DFT results

Crystal	Symmetry	Functional	V/N [Å3/atom]	measured
Ag2MnO3	P4_12_12	r2SCAN+U	12.9	-
ScNiZnSn	F-43m	PBEsol	16.0	-
Cs2AgIn2GaTe6	C2/c	r²SCAN	39.7	-
ordered Mg0.5Zn0.5S	P-4m2	HSE06	21.3	-
TmCuZnS3	P-1	r2SCAN+rVV10	19.9	-
Ca5Si2N6	C2/m	PBEsol	13.9	volume 14.34 Å³/atom (293 K, diffraction)
La4Ni5Cu2	P2/m	r²SCAN	19.7	-
CdI2-type nickel dioxide	-	r2SCAN+rVV10	9.6	-